Computed values

| compound | symmetry | case | theory | remark | calculated smallest valence-to-conduction band gap at the same k-point [eV] | observed |
|---|---|---|---|---|---|---|
| LaSeF | R-3m | on the lattice of LaSF | hybrid DFT (HSE06) | - | 3.598 | unstrained LaSeF (P4/nmm): band gap = 2.2 eV |
| K$_2$LaYO$_4$ (potassium lanthanum yttrium oxide) | P2/m | +1.12% shear strain between [010] and [001] | r2SCAN+D3(BJ) | - | 4.029 | - |
| Ti$_3$Si$_4$C$_7$ | R3m | -2% biaxial strain in the (10-10) plane | DD-r2SCANH | - | 1.792 | - |
| ordered Sc$_{0.5}$Al$_{0.5}$N | P4/nmm | - | B1WC | - | 1.264 | - |
| Al5P3As2 | Imm2 | - | DFT (PBEsol) | - | 1.196 | - |
| Rh2O3(II)-type In$_2$O$_3$ | - | - | evGW0@PBEsol | - | 1.919 | In2O3 (Ia-3): band gap = 2.6 eV |
| LiHgBr$_3$ (lithium mercury bromide) | C2/m | +0.5% biaxial strain in the (001) plane | r2SCAN+rVV10 | - | 2.266 | - |
| Au$_2$GeS$_3$ | Cc | - | evGW@r2SCAN | - | 0.959 | - |
| ordered Sn$_{0.2}$Si$_{0.8}$C | I-4 | - | hybrid DFT (HSE06) | - | 3.018 | - |
| rock-salt SrO | - | +0.5% uniaxial strain along [110] | DD-PBE0 | - | 5.666 | unstrained SrO (NaCl type, Fm-3m): smallest direct gap = 5.79 eV (single crystal, 2 K, direct gap at X point) |
| InGa$_3$P$_3$As | R3m | - | evGW0@r2SCAN | - | 1.309 | - |
| ZnSe (zinc selenide) | R3m | - | optB88-vdW | - | 1.224 | ZnSe (F-43m): band gap = 2.7 eV (p-type) |
| SrCaCdAsSb | Cmc2$_1$ | +2% uniaxial strain along [100] | r2SCAN+D4 | - | 0.982 | - |
| alpha-Mg$_2$C$_3$ | - | -1.2% biaxial strain in the (001) plane | DSH | - | 4.248 | - |
| Zn$_2$GaBiO$_6$ (zinc gallium bismuth oxide) | R3 | - | hybrid DFT (HSE06) | - | 2.031 | - |
| BeZnO2 | I-42d | - | hybrid DFT (HSE06) | - | 4.589 | - |
| BaGeO3 | R-3 | +1% biaxial strain in the (11-20) plane | WC | - | 3.560 | - |
| LaAgMo2O8 | I-4 | +1.5% biaxial strain in the (001) plane | hybrid DFT (HSE06) | - | 4.088 | - |
| CsHS$_3$ | P2$_1$ | - | WC | - | 1.915 | - |
| ZnSnF$_6$ (zinc tin fluoride) | R-3 | - | hybrid DFT (HSE06) | - | 6.273 | - |
| Y2ScInN4 | Pmmm | at 10 GPa | DFT (PBEsol) | - | 0.589 | - |
| CsKRb$_2$Mg$_4$Bi$_4$ | I4mm | on the lattice of CsKRb2Mg4Sb4 | DFT (r2SCAN) | - | 1.075 | - |
| CaZnOS | P6$_3$mc | - | DFT-LDA | - | 2.570 | band gap = 4.27 eV (powder, diffuse reflectance) |
| Zn6SSe2Te3 | P3m1 | - | PBE0 | - | 2.083 | - |
| BeMg$_3$O$_4$ (beryllium magnesium oxide) | I-42m | - | hybrid DFT (HSE06) | - | 5.634 | - |
| CuAl3As2Te2 | P-4m2 | - | HISS | - | 1.857 | - |
| LiCu$_2$BiS$_4$ (lithium copper bismuth sulfide) | I-42m | -1.5% biaxial strain in the (001) plane | hybrid DFT (HSE06) | doubtful | 0.223 | - |
| high-pressure clinoenstatite (MgSiO3) | C2/c | -0.75% biaxial strain in the (001) plane | MS1 | - | 5.581 | unstrained MgSiO3 (enstatite, Pbca): band gap = 8.8 eV (300 K, normal-incidence specular reflectance) |
| InAl$_2$N$_3$ (indium aluminum nitride) | P3m1 | +1.5% biaxial strain in the (10-10) plane | hybrid DFT (HSE06) | - | 1.960 | - |
| gray Se | - | +0.8% biaxial strain in the (11-20) plane | HSE06+D3(BJ) | - | 1.700 | unstrained Se (P3221): smallest direct gap = 1.95 eV (at an unstated temperature) |
| Cd$_3$SeTe$_2$ | I-4m2 | - | HSE06@PBE | - | 1.275 | - |
| Cs$_2$SrMgBr$_6$ (cesium strontium magnesium bromide) | Fm-3m | - | DFT (PBEsol) | - | 4.048 | - |